Formula  Symmetry  System  Method  Remark  Result  observed
VAl₄O₇  Cmcm, orthorhombic  -  HSE06  -  computed largest eigenvalue gap in the neighborhood of the Fermi level 2.263 eV; computed highest occupied to lowest unoccupied eigenvalue gap 2.263 eV; largest local magnetic moment (spin contribution) 2.422 μ_B  -
Ac₂SH₄  R3̄m, rhombohedral  substitutional Br on the S site, 1 out of 7  HSE06  -  computed largest eigenvalue gap in the neighborhood of the Fermi level 3.505 eV; computed highest occupied to lowest unoccupied eigenvalue gap 0.000 eV  -
tellurobismuthite (Bi₂Te₃)  -  substitutional Se on the Bi site, 1 out of 14  HSE06  -  computed largest eigenvalue gap in the neighborhood of the Fermi level 0.942 eV; computed highest occupied to lowest unoccupied eigenvalue gap 0.000 eV  undoped Bi2Te3 (tellurobismuthite, R-3m): band gap 0.15 eV
OsClBr₃  Cc, monoclinic  neutral missing Os atom, 30 atoms per supercell  HSE06  -  computed largest eigenvalue gap in the neighborhood of the Fermi level 0.812 eV; computed highest occupied to lowest unoccupied eigenvalue gap 0.812 eV; total spin moment ms of the cell 12 μ_B; largest local magnetic moment (spin contribution) 1.997 μ_B  -
Si₃C  R3, rhombohedral  neutral missing C atom (site 1 of 3), 48 atoms per supercell  PBEsol  -  computed largest eigenvalue gap in the neighborhood of the Fermi level 0.216 eV; computed highest occupied to lowest unoccupied eigenvalue gap 0.000 eV  -
Al₇PAs₆  Cm, monoclinic  substitutional Si on the As site (site 6 of 6), 1 out of 18  HSE06  -  computed largest eigenvalue gap in the neighborhood of the Fermi level 1.722 eV; computed highest occupied to lowest unoccupied eigenvalue gap 0.000 eV  -
BaSrGeSe₄  P2₁/m, monoclinic  substitutional Te on the Se site (site 2 of 3), 1 out of 16  HSE06  -  computed largest eigenvalue gap in the neighborhood of the Fermi level 2.418 eV; computed highest occupied to lowest unoccupied eigenvalue gap 2.418 eV  -
LaFeAl2O6  R3  neutral Fe-on-Al antisite (site 2 of 2), 40-atom cell  HSE06  not the ground state  computed largest eigenvalue gap in the neighborhood of the Fermi level 3.346 eV; computed highest occupied to lowest unoccupied eigenvalue gap 3.346 eV; total spin moment ms of the cell 25 μ_B; largest local magnetic moment (spin contribution) 4.145 μ_B  -
InGa₆Sb₇  P1, triclinic  substitutional B on the Ga site (site 1 of 3), 1 out of 12  r²SCAN  -  computed largest eigenvalue gap in the neighborhood of the Fermi level 0.352 eV; computed highest occupied to lowest unoccupied eigenvalue gap 0.352 eV  -
Cd₃AsCl₂Br  Pm, monoclinic  -  PBEsol  -  computed largest eigenvalue gap in the neighborhood of the Fermi level 0.733 eV; computed highest occupied to lowest unoccupied eigenvalue gap 0.733 eV  -
Al8PAs3Sb4  Pm  neutral Al vacancy (site 5 of 8), 32-atom cell  HSEsol  doubtful  computed largest eigenvalue gap in the neighborhood of the Fermi level 0.474 eV; total spin moment ms of the cell 0.500 μ_B; largest local magnetic moment (spin contribution) 0.261 μ_B  -
BaWN₃  P1, triclinic  -  HSE06  -  computed largest eigenvalue gap in the neighborhood of the Fermi level 1.780 eV; computed highest occupied to lowest unoccupied eigenvalue gap 1.780 eV  -
ZnTa2O6  P42/mnm  Ir substituting for Zn, 1 in 4  r2SCAN+rVV10  -  computed largest eigenvalue gap in the neighborhood of the Fermi level 1.258 eV; computed highest occupied to lowest unoccupied eigenvalue gap 0.000 eV  undoped ZnTa2O6 (Pbcn): band gap 4.36 eV
CsICl₆  R3̄m, rhombohedral  neutral missing I atom, 32 atoms per supercell  HSE06  doubtful: the cell's symmetry or starting geometry may have kept it from a lower structure  computed largest eigenvalue gap in the neighborhood of the Fermi level 0.795 eV; computed highest occupied to lowest unoccupied eigenvalue gap 0.430 eV; total spin moment ms of the cell 5 μ_B; largest local magnetic moment (spin contribution) 0.759 μ_B  -
chalcopyrite CuInSe₂  -  substitutional Au on the Cu site, 1 out of 8  HSE06  -  computed largest eigenvalue gap in the neighborhood of the Fermi level 0.671 eV; computed highest occupied to lowest unoccupied eigenvalue gap 0.671 eV  undoped CuInSe2 (chalcopyrite, I-42d): band gap 0.98 eV
SrHfV2O8  P-3m1  neutral V interstitial, 36-atom cell  HISS  doubtful  computed largest eigenvalue gap in the neighborhood of the Fermi level 3.225 eV  -
In2Ga5Sb7  P1  neutral Ga-on-In antisite (site 1 of 2), 28-atom cell  revM06  -  computed largest eigenvalue gap in the neighborhood of the Fermi level 1.841 eV; computed highest occupied to lowest unoccupied eigenvalue gap 1.841 eV  -
CaSn₂O₄  Imma, orthorhombic  -  PBEsol  -  computed largest eigenvalue gap in the neighborhood of the Fermi level 1.323 eV; computed highest occupied to lowest unoccupied eigenvalue gap 1.323 eV  -
CdHg2Zn3Se6  Pmm2  neutral Se vacancy (site 3 of 6), 24-atom cell  HSE06  -  computed largest eigenvalue gap in the neighborhood of the Fermi level 1.655 eV; computed highest occupied to lowest unoccupied eigenvalue gap 1.655 eV  -
Rb₂PtH₄  P4₂/mnm, tetragonal  -  r2SCAN+rVV10  -  computed largest eigenvalue gap in the neighborhood of the Fermi level 3.582 eV; computed highest occupied to lowest unoccupied eigenvalue gap 3.582 eV  -
La3Mn2Sb3O14  R-3m  Bi substituting for Sb, 1 in 6  HISS  -  computed largest eigenvalue gap in the neighborhood of the Fermi level 2.586 eV; computed highest occupied to lowest unoccupied eigenvalue gap 2.586 eV; total spin moment ms of the cell 18 μ_B; largest local magnetic moment (spin contribution) 4.489 μ_B  -
InAl₅Sb₆  Cm, monoclinic  substitutional S on the Sb site (site 6 of 6), 1 out of 18  PBEsol  -  computed largest eigenvalue gap in the neighborhood of the Fermi level 0.385 eV; computed highest occupied to lowest unoccupied eigenvalue gap 0.000 eV  -
WMoSe3Te  P-3m1  Sb substituting for Se (site 1 of 3), 1 in 24  optB88-vdW  -  computed largest eigenvalue gap in the neighborhood of the Fermi level 0.299 eV; computed highest occupied to lowest unoccupied eigenvalue gap 0.000 eV  -
Sr₃Sc₂Cu₂O₅Se₂  I4/mmm, tetragonal  neutral missing Cu atom, 28 atoms per supercell  r²SCAN  -  computed largest eigenvalue gap in the neighborhood of the Fermi level 2.542 eV; computed highest occupied to lowest unoccupied eigenvalue gap 0.000 eV  undoped Sr3Sc2Cu2O5Se2 (I4/mmm): band gap 2.9 eV
SbSe₂  C2/m, monoclinic  substitutional Bi on the Sb site, 1 out of 12  HSE06+D3(BJ)  -  computed largest eigenvalue gap in the neighborhood of the Fermi level 1.234 eV; computed highest occupied to lowest unoccupied eigenvalue gap 1.234 eV  -
MgCd₂Hg₂Te₅  F222, orthorhombic  -  r2SCAN-L  -  computed largest eigenvalue gap in the neighborhood of the Fermi level 0.557 eV; computed highest occupied to lowest unoccupied eigenvalue gap 0.557 eV  -
Tl₃TiOF₅  P1, triclinic  neutral missing Tl atom (site 3 of 3), 30 atoms per supercell  PBEsol  -  computed largest eigenvalue gap in the neighborhood of the Fermi level 2.418 eV; computed highest occupied to lowest unoccupied eigenvalue gap 0.344 eV  -
chalcopyrite AgGaTe₂  -  substitutional Al on the Ag site, 10% Al doping  HSE06  -  computed largest eigenvalue gap in the neighborhood of the Fermi level 0.817 eV  undoped AgGaTe2 (chalcopyrite, I-42d): band gap 1.32 eV (direct)
Ga₂SSe₂  Imm2, orthorhombic  neutral antisite Se on the S sublattice, 45 atoms per supercell  HSE06  -  computed largest eigenvalue gap in the neighborhood of the Fermi level 2.227 eV; computed highest occupied to lowest unoccupied eigenvalue gap 2.227 eV  -
Li10N3Br  P-6m2  -  r²SCAN  -  computed largest eigenvalue gap in the neighborhood of the Fermi level 1.944 eV; computed highest occupied to lowest unoccupied eigenvalue gap 1.944 eV  -
CaGeO₃  C2/c, monoclinic  neutral native Ca interstitial, 40 atoms per supercell  HSE06  -  computed largest eigenvalue gap in the neighborhood of the Fermi level 3.867 eV; computed highest occupied to lowest unoccupied eigenvalue gap 3.867 eV  -
AlPSSe₃  P1, triclinic  neutral missing S atom, 36 atoms per supercell  PBEsol  -  computed largest eigenvalue gap in the neighborhood of the Fermi level 1.229 eV; computed highest occupied to lowest unoccupied eigenvalue gap 1.229 eV  -